Calculated properties

compound; space group; system; functional; remark; result; experimental value
CoFe2Ni2; I4mm; -3.6% uniaxial deformation along [001]; DFT (PBEsol); doubtful; "DOS near E_F (about ±0.2 eV) 1.110 states/eV per atom; degree of spin polarisation around E_F -47.35 %; energy difference ΔE with respect to the unstrained lattice 8.790 meV per atom"; -
O7TaY3; C2221; +2% uniaxial deformation along [010]; r2SCAN meta-GGA; -; calculated E_g^dir 4.204 eV; -
2H-gallium(II) sulfide; -; (0001)-plane biaxial strain: +3%, cell clamped out of plane; PBE+D3(BJ); -; calculated band gap 1.06 eV; unstrained GaS (P63/mmc): band gap 2.5 eV
ZrTi3Si4; Pm; +2.25% shear strain between [001] and [010]; rSCAN; -; DOS near E_F (about ±0.2 eV) 0.286 states/eV per atom; -
Ba2NbO6Sb; P4/mmm; -; DFT (PBE); doubtful; DOS near E_F (about ±0.2 eV) 0.139 states/eV per atom; -
BaPbHf2O6; P4/mmm; -2.4% biaxial strain in the (001) plane; vdW-DF; -; calculated E_g^dir 3.764 eV; -
Sb4AlP5; R3m; -; r2SCAN meta-GGA; -; calculated band gap 0.27 eV; -
AgF6O2V3; P21/c; -; PBE+U; -; total magnetic moment per atom 0.50 μB per atom; -
hexagonal-diamond Ge; P63/mmc; -; DFT-LDA; -; bulk elastic modulus 74 GPa; Ge (4-coordinated, Fd-3m): bulk modulus 75 GPa
HfVSi2; R-3m; on the lattice of HfTaSi2; r2SCAN meta-GGA; -; "mean nearest-neighbor separation 2.570 Å; avg. NN distance at the V site (6 neighbors) 2.521 Å"; -
Hf3S8Sn; P2/m; -; PBE+D3(BJ); -; cell volume per atom 22.0 Å³ per atom; -
HfO6Pb2Zr; Fm-3m; lattice parameters set to Pb2HfTiO6 values; SCAN; -; hole effective mass m_h* harmonically averaged over directions 0.435 m₀; -
BiSb3SeTe5; Cm; +2.4% biaxial strain parallel to (010); PBE+D3(BJ); -; "maximum distance from Sb to its first-shell neighbors 3.253 Å; strain component in the direction normal to (010) -1.309 %"; -
wurtzite indium phosphide; -; -; PBE+D2; -; cell volume per atom 24.9 Å³ per atom; InP (F-43m): volume 25.27 Å³/atom (diffraction)
double perovskite strontium nickel molybdate; I4/m; +3% uniaxial deformation along [100]; DFT (PBEsol); -; cell volume per atom 12.1 Å³ per atom; unstrained Sr2NiMoO6 (I4/m): volume 12.16 Å³/atom (diffraction)
NbO4Ti; Pmma; -0.75% uniaxial deformation along [010]; DFT (PBEsol); doubtful: the average over energy may be far from the value at the Fermi level itself, and can even change the other way; DOS near E_F (about ±0.4 eV) 0.605 states/eV per atom; -
BaSb2O6; P-31m; -; LAK; -; cell volume per atom 16.0 Å³ per atom; volume 15.59 Å³/atom (294 K, diffraction)
NbRu11; R32; -; PET-MAD-S 1.6 (machine-learned potential); -; E_f -0.05 eV/atom; -
AgSeTe2; I4/mmm; -; DFT (PBEsol); -; cell volume per atom 24.9 Å³ per atom; -
Al3AsNP; Cm; -; MACE-MPA-0 (machine-learned potential); -; bulk elastic modulus 94 GPa; -
Si2CGe; P-4m2; -; DFT (PBEsol); -; "DOS near E_F (about ±0.2 eV) 0.222 states/eV per atom; mean carrier speed at the Fermi energy 5.205 10⁵ m/s"; -
vanadium diselenide (VSe2); -; free-standing 2D crystal, uniaxial Δa/a_0 = -3%, with a the shortest lattice vector; DFT (PBE); doubtful; total magnetic moment per atom 0.22 μB per atom; -
GePd2Si; P21/m; lattice parameters set to Ni2GeSi values; optB86b-vdW; -; DOS near E_F (about ±0.2 eV) 0.194 states/eV per atom; -
3C-SiC; F-43m; +3% biaxial strain in the (110) plane, other dimensions held; GFN1-xTB (tight binding); -; "energy difference ΔE with respect to the unstrained lattice 30.45 meV per atom; direction-averaged in-plane stress σ_ip (positive for tension) 13.54 GPa"; -
W4Mo; R-3m; +2% biaxial strain in the (0001) plane; EAM (force field); without LO-TO splitting; highest phonon wavenumber at q = 0 (without LO–TO splitting) 254 1/cm; -
AgIrW2; Pmm2; P = 6 GPa; DFT (PBE); -; "maximum distance from Ir to its first-shell neighbors 2.844 Å; ΔV/V -2.127 %"; -
C5Hf2Ta3; R-3m; -2% biaxial strain parallel to (0001); DFT (PBEsol); -; "cell parameter a 3.117 Å; lattice parameter c 39.55 Å; ρ 14.37 g/cm^3; mean nearest-neighbor separation 2.219 Å; shortest bond length from Ta to its first coordination sphere 2.208 Å; maximum distance from Ta to its first-shell neighbors 2.210 Å"; -
AlIn2N4Sc; P-42m; -; r2SCAN meta-GGA; -; "stiffness matrix element C33 190.9 GPa; stiffness matrix element C44 91.57 GPa; Poisson's ratio (Hill) 0.325; v_L (polycrystal) 6.697 km s⁻¹; aggregate shear-wave velocity V_S 3.411 km s⁻¹; Θ_D (elastic) 473.9 K"; -
C2PbSn; P-4m2; -; DFT-LDA; -; "G_H 73.07 GPa; polycrystalline Young's modulus (Hill) 179.6 GPa; stiffness matrix element C11 224.9 GPa; stiffness matrix element C12 29.56 GPa; stiffness matrix element C13 78.30 GPa; stiffness matrix element C33 171.0 GPa"; -
HfTi2VO8; Cm; -; PBE+U; -; total magnetic moment per atom 0.08 μB per atom; -
bismuth antimonide (BiSb); P2/c; -0.5% biaxial strain parallel to (001); DFT (PBEsol); -; cell volume per atom 32.1 Å³ per atom; -
GeO8Si2Sn; Cmm2; +3.6% uniaxial deformation along [100]; HSE06@PBE; -; calculated band gap 4.13 eV; -